Task: estimate the GGA-PBE result for LaTaSiO6 (P-1, #2) (spin-paired calculation).
Answer: formation energy -3.06 eV/atom

Q: What does r²SCAN give for SrOs2B2 (I4/mmm, #139)?
A: The bulk modulus is 107 GPa.

Q: What does GGA-PBEsol give for Ba2Ag9Al8 (R-3m, #166)?
A: The formation energy is -0.21 eV/atom.

Task: estimate the PBEsol, fully quasi-harmonic result for LuThPd2 (Amm2, #38).
Answer: mean linear thermal expansion at 300 K in the full quasi-harmonic approximation by PBEsol 10.0 10⁻⁶/K

Task: estimate the GGA-PBE result for PbBeSiO4 (P63, #173).
Answer: magnetic moment 0.00 μB/atom

Measurements on PbF2 (Pnma) find a volume of 15.91 Å³/atom (diffraction).
Q: What does r²SCAN give for cotunnite-type plumbous fluoride?
A: The volume is 15.7 Å³/atom.

Task: estimate the GGA-PBE result for zinc thioindate (ZnIn2S4) (Cmcm, #63).
Answer: formation energy -0.44 eV/atom

Q: What does r²SCAN give for Sr2GaPaO6 (P21/c)?
A: The density is 6.90 g/cm³, the energy above competing phases is 29 meV/atom and the cohesive energy is 6.17 eV/atom.